DFT results

hybrid DFT (HSE06) run on Au₅GeO₄ [P2₁/c] finished: mean atomic volume = 16 A^3/atom
r2SCAN+rVV10 run on TiSe2 [R-3m] finished: mean atomic volume = 24 A^3/atom [experiment: TiSe2 (P-3m1): volume = 21.80 Å³/atom (diffraction)]
DFT (r2SCAN) run on terbium silver silicide (Tb₂AgSi₃) [Fmmm] finished: mean atomic volume = 20 A^3/atom
r2SCAN+rVV10 run on OsSbS [P21/c] finished: mean atomic volume = 18 A^3/atom
r2SCAN+rVV10 run on Ca-Zn-Bi compound CaZnBi₂ [P4/nmm] finished: mean atomic volume = 27 A^3/atom
r2SCAN+rVV10 run on chalcopyrite Sb₂SiZn, no spin finished: mean atomic volume = 27 A^3/atom
r2SCANh run on Ba₂O₅Te [P-1], no spin finished: mean atomic volume = 16 A^3/atom
r2SCAN+rVV10 run on magnesium zinc telluride (MgZn₃Te₄) [Pmn2₁] finished: mean atomic volume = 29 A^3/atom
r2SCAN+rVV10 run on CN₃Y₈ [R-3m] finished: mean atomic volume = 21 A^3/atom
r2SCAN+rVV10 run on lithium yttrium scandium telluride (LiYSc₂Te₄) [I4/mmm] finished: mean atomic volume = 26 A^3/atom
DFT (r2SCAN) run on Hf2AlC MAX phase [P63/mmc] finished: mean atomic volume = 17 A^3/atom
DFT (r2SCAN) run on Y4Co3Ga16 [P4/mmm] finished: mean atomic volume = 17 A^3/atom
DFT (r2SCAN) run on lanthanum bismuth oxide (La₃BiO₆) [I2₁3] finished: mean atomic volume = 18 A^3/atom
r2SCAN+rVV10 run on Mg-Pd-Cu compound Mg₃PdCu [P2₁3] finished: mean atomic volume = 17 A^3/atom
r2SCANh run on InSbSe [Pbam] finished: mean atomic volume = 32 A^3/atom
r2SCAN+rVV10 run on gallium bismuth arsenide (Ga₄Bi₃As) [P-43m] finished: mean atomic volume = 29 A^3/atom